Simulation summary

- Pt2Ni2GeSi3 (Pm), +2% uniaxial strain along [100], other dimensions held: DFT (PBE) density of states within about 0.2 eV of the Fermi level 0.279 states/eV per atom, energy relative to the unstrained cell 4.418 meV/atom, uniaxial stress, positive in tension 4.852 GPa
- Be₃La₂P₄ (P6̄m2): DFT (PBE) volume 22.2 Å³/atom
- PbSrSn2O6 (P4/mmm): SevenNet-0 (machine-learned potential) bulk modulus 144 GPa
- bcc Fe, -2.4% strain applied along the [001] axis: EAM (force field) energy relative to the unstrained cell 2.731 meV/atom, uniaxial stress, positive in tension -3.013 GPa
- YSc3Al2N6 (C2), -2% biaxial strain in the (001) plane: DFT (PBE) calculated smallest direct gap 1.316 eV
- HfZr2TiO8 (C222): DFT (r2SCAN) calculated band gap 3.48 eV
- CuIn₂ (I4/mcm), under 20 GPa pressure: DFT (PBEsol) density of states within about 0.2 eV of the Fermi level 0.310 states/eV per atom, enthalpy relative to the Fm-3m structure -122.3 meV/atom
- MoNbSe₄ (P6̄m2): MS2 calculated band gap 0.00 eV
- BaO₆SrTi₂ (Fm3̄m): DFT (PBEsol) lowest optical phonon at the zone centre (negative if imaginary) -133.3 cm⁻¹
- zinc-blende GaN (F4̄3m), (001) biaxial strain, ε = +1.2%: CHGNet 0.3.0 (machine-learned potential) volume 11.7 Å³/atom [experiment: unstrained GaN (P63mc): volume 11.52 Å³/atom (diffraction)]
- Be₂N₄SiSn (Ama2): DFT (LDA) volume 9.4 Å³/atom
- zinc-blende CHf: DFT (PBEsol) (remark: doubtful: the gap is so narrow that the bands may be inverted) hole mass (harmonic mean over directions) 0.729 m_e